First-principles data

When Sc2S3 [R-3, no. 148] is calculated with SCAN+rVV10, the volume is 21.5 Å3/atom.
We ran HSE06+D3(BJ) on SnHf2S5Se [P3m1, no. 156] and found that its theoretical Eg (direct) is 2.253 eV.
Experimentally, Sn3O4 (P21/c) has a band gap of 2.46 eV (powder, nanostructure, UV-vis diffuse reflectance). We ran HSE on Sn3O4 [P21/c, no. 14] (+1% [001] uniaxial strain) and found that its theoretical bandgap is 2.47 eV.
When RhTa5 [P4/mmm, no. 123] is calculated with PET-OMat-S (machine-learned potential), the C44 is 67.42 GPa, the Poisson's ratio (Voigt–Reuss–Hill average) is 0.376, the polycrystalline longitudinal sound velocity is 4.130 km/s, the transverse elastic wave velocity in the polycrystal is 1.840 km/s and the θD from elastic constants is 237.9 K.
When MgYPdSi2 [F222] is calculated with r²SCAN, the unit-cell edge length a is 5.715 angstrom, the lattice constant b is 5.721 angstrom, the lattice parameter c is 10.91 angstrom, the mass per unit volume is 5.133 g/cm³, the mean distance to the closest neighbouring atom is 2.564 angstrom and the average distance between Y and its 16 nearest neighbours is 3.239 angstrom.
We ran HSE on ScInAl2N4 [R3m] (+0.5% biaxial strain in the (0001) plane) and found that its theoretical Eg (direct) is 3.730 eV.
When Sn5Sr [P6/mmm, no. 191] is calculated with SOGGA11, the volume is 29.9 Å3/atom.
We ran HSE on SrAgRhH6 [F-43m] and found that its theoretical Eg (direct) is 4.664 eV.
We ran GGA-PBEsol on Ni2AuSn [Fm-3m] and found that its N(E) within ~0.2 eV of EF is 0.528 states/eV per atom, its average vF is 6.685 10⁵ m/s, its G_VRH is 29.90 GPa, its Hill-averaged Young's modulus is 84.83 GPa, its C11 is 181.1 GPa and its C12 is 169.6 GPa.
When AuAgTe2 [C2/m, no. 12] is calculated with GGA-PBEsol, the lowest zone-centre optic mode frequency (negative when imaginary) is 46.66 1/cm.
We ran revTPSS on MgAu2Sn [Pm] and found that its N(E) within ~0.2 eV of EF is 0.334 states/eV per atom and its average vF is 8.738 10⁵ m/s.
We ran HSE on GaLiSSe [I212121, no. 24] (ε_biax = -2% in the (010) plane) (remark: without LO-TO splitting) and found that its highest Γ-point phonon frequency is 371 1/cm.
When CdRhIrTi [F-43m, no. 216] is calculated with HSE12 (remark: without LO-TO splitting), the highest Γ-point phonon frequency is 215 1/cm.
We ran rVV10 on W3Te4S2 [P1, no. 1] and found that its formation energy is -0.26 eV atom⁻¹.
We ran r²SCAN on Zr2Hf3Sc [P-62m, no. 189] and found that its formation energy is -0.02 eV atom⁻¹.
When ordered Mg0.2Zn0.8O [C2/m, no. 12] is calculated with rigid-ion Morse (force field), the volume is 9.1 Å3/atom.
We ran GGA-PBEsol on AuKBaF6 [C2, no. 5] (using the BaAgAuF6 cell parameters) (remark: without LO-TO splitting) and found that its highest Γ-point phonon frequency is 629 1/cm.
We ran r²SCAN on SrPdBr6 [R-3] (remark: doubtful: two programs disagree under PBEsol) and found that its hole effective mass (harmonic mean over directions) is 3.890 m₀.
When CuRh2Hf [P4/mmm, no. 123] is calculated with LDA, the θD from elastic constants is 377.4 K.
When Ag2YSi2 [I4/mmm, no. 139] is calculated with PET-OMat-S (machine-learned potential), the formation energy is -0.41 eV atom⁻¹.
When AlGaSSe2 [Cc, no. 9] is calculated with r²SCAN, the formation energy is -0.92 eV atom⁻¹.
When LiSO3F [C2/m, no. 12] (ε_biax = -0.75% in the (001) plane) is calculated with r²SCAN+D3(BJ), the longest F–neighbour distance in the first coordination sphere is 1.570 angstrom and the ε⊥ (normal to the (001) plane) is 0.436 %.
We ran rVV10 on Ga4Co3Fe [P4/mmm, no. 123] (remark: doubtful) and found that its formation energy is -0.17 eV atom⁻¹.
When BaTiO3 (P4mm) is measured, the static permittivity is 1200 (298 K). We ran r²SCAN on BaTiO3 [R-3] and found that its static k value is 16.8.
We ran GGA-PBEsol on BiCa2Ba2Te2Br [I4/mmm, no. 139] and found that its K0 is 29 GPa.
When AgFeSb [P4/nmm] is calculated with GGA-PBEsol, the volume is 17.7 Å3/atom.
When ordered Ba0.8Sr0.2O [I4/m, no. 87] is calculated with LDA, the relative permittivity εr (electronic contribution, averaged over directions) is 4.192, the zero-frequency electronic refractive index (directional average) is 2.047 and the linear birefringence (e-ray index minus o-ray index) is 0.004.
When GeBi2Se4 [R-3m] (at 1 GPa) is calculated with optB86b-vdW, the theoretical Eg (direct) is 0.236 eV.
We ran SevenNet-0 (machine-learned potential) on Zn4Mg2S3Se3 [P2/m, no. 10] and found that its formation energy is -0.71 eV atom⁻¹.
We ran HSE on AlSc2O [P63/mmc, no. 194] and found that its C33 is 223.7 GPa, its C44 is 99.12 GPa, its Poisson's ratio (Voigt–Reuss–Hill average) is 0.202, its polycrystalline longitudinal sound velocity is 8.079 km/s, its transverse elastic wave velocity in the polycrystal is 4.937 km/s and its θD from elastic constants is 649.9 K.
We ran r²SCAN on Al2In2PSb3 [P3m1, no. 156] and found that its formation energy is -0.25 eV atom⁻¹.
We ran r²SCAN+rVV10 on CuNiZn2 [P4/mmm, no. 123] and found that its volume is 11.9 Å3/atom.